Calculated properties

We ran DFT-PBE on Mn$_{2}$FeO$_{3}$ (space group #10) (-0.75% equibiaxial strain in (001)) and found that its D(E) averaged from about 0.4 eV below to about 0.4 eV above E$_{F}$ is 0.678 states/eV per atom, its electron spin polarization in an energy window around E$_{F}$ is -21.87 %, its highest spin moment of any atom is 4.373 μB, its energy relative to the unstrained structure is 0.963 meV atom⁻¹ and its mean in-plane stress σ$_{∥}$ (positive = tensile) is -1.544 GPa.
We ran DFT-PBEsol on La$_{2}$BiAlO$_{6}$ (space group #87) and found that its V/N is 13 Å3/atom.
We ran DFT-PBEsol on TaNb$_{3}$P$_{4}$ (space group #25) (+2.4% (010) biaxial strain, out-of-plane dimension fixed) and found that its energy relative to the unstrained structure is 23.53 meV atom⁻¹ and its mean in-plane stress σ$_{∥}$ (positive = tensile) is 9.864 GPa.
We ran DFT-PBEsol on TlGaTi$_{2}$S$_{6}$ (space group #25) (-1.6% equibiaxial strain in (001)) and found that its m$_{e}$* is 0.62 m0.
We ran DFT-PBE on a sheet of TiPt2S2Se4 (+1% uniaxial strain along a shortest lattice vector) and found that its calculated band-gap energy is 0.7 eV.
When Ga$_{4}$Al$_{4}$N$_{3}$As$_{5}$ (space group #6) is calculated with DFT-PBEsol, the formation energy is -0.3 eV per atom.
When BaSn$_{2}$PAs (space group #99) (external pressure of 3 GPa) is calculated with DFT-PBEsol, the V/N is 31 Å3/atom.
We ran revTPSS on LaCo$_{3}$B$_{4}$O$_{12}$ (space group #155) (remark: doubtful: it includes the strain energy of another functional's geometry) and found that its formation energy is -2.0 eV per atom.
We ran vdW-DF-cx on ZnSnO$_{2}$ (space group #99) (remark: doubtful) and found that its m$_{e}$* is 0.32 m0.
When Mo3ReS8 (space group Pmm2) (+1.5% [010] uniaxial strain) is calculated with GFN1-xTB (tight binding) (remark: doubtful: it relaxed to a cell whose proportions differ from the given one's by over 8%), the V/N is 18 Å3/atom.
When LaLi$_{2}$InO$_{4}$ (space group #12) (external pressure of 10 GPa) is calculated with DFT-PBEsol, the m$_{e}$* is 0.40 m0.
When In$_{2}$Ga$_{3}$AlN$_{6}$ (space group #8) (+1.5% equibiaxial strain in (001)) is calculated with DFT-PBEsol, the m$_{e}$* is 0.12 m0.
When NaBaTiBiO6 (space group F-43m) (at 6 GPa) is calculated with r2SCAN+D3(BJ)-ATM, the V/N is 13 Å3/atom.
When NiAl$_{2}$ (space group #71) (-2.4% equibiaxial strain in (001)) is calculated with DFT-r2SCAN, the D(E) averaged from about 0.2 eV below to about 0.2 eV above E$_{F}$ is 0.303 states/eV per atom, the average Fermi velocity is 6.662 10⁵ m/s, the energy relative to the unstrained structure is 5.679 meV atom⁻¹ and the mean in-plane stress σ$_{∥}$ (positive = tensile) is -2.118 GPa.
When cubic PbZrO$_{3}$ (space group #221) is calculated with DFT-PBE, the V/N is 15 Å3/atom. As measured, PbZrO3 (Pbam) has a volume of 14.25 Å³/atom (300 K, diffraction).
When InCr$_{2}$SbO$_{6}$ (space group #146) is calculated with PBE+U, the highest spin moment of any atom is 2.960 μB.
We ran GW (G₀W₀@PBEsol) on AlN (external pressure of 3 GPa) and found that its calculated band-gap energy is 5.7 eV. In the lab, AlN (P63mc) at ambient pressure shows a band gap of 6.02 eV (298 K, direct).
When HfPtSe4 (space group P2/m) (-1.5% biaxial strain in the (100) plane) is calculated with DFT-r2SCAN (remark: doubtful: the gap is so narrow that the bands may be crossed or inverted), the calculated minimum direct band gap is 0.730 eV.
When In$_{5}$AlP$_{2}$As$_{4}$ (space group #6) is calculated with DFT-PBE, the formation energy is -0.3 eV per atom.
When WVRbO6 (space group Ima2, #46) is calculated with PBE+U, the calculated band gap on the k-point mesh, which may exceed the true gap (0 if below 0.1 eV) is 2.13 eV.
We ran vdW-DF-cx on Nb2RuCo (space group P4/mmm) and found that its D(E) averaged from about 0.4 eV below to about 0.4 eV above E$_{F}$ is 1.062 states/eV per atom and its highest spin moment of any atom is 1.177 μB.
When Au$_{2}$NiSn (space group #225) is calculated with rSCAN, the D(E) averaged from about 0.2 eV below to about 0.2 eV above E$_{F}$ is 0.541 states/eV per atom and the average Fermi velocity is 6.491 10⁵ m/s.
When CdZnSSe (space group #25) (+2% (010) biaxial strain, out-of-plane dimension fixed) is calculated with DFT-PBE, the lowest ω$_{opt}$(Γ) (< 0 if imaginary) is 61.30 cm-1.
When RuO4 (space group C2/c) (+1.5% biaxial strain in the (100) plane, other dimensions held) is calculated with DFT-r2SCAN, the m$_{e}$* is 2.41 m0.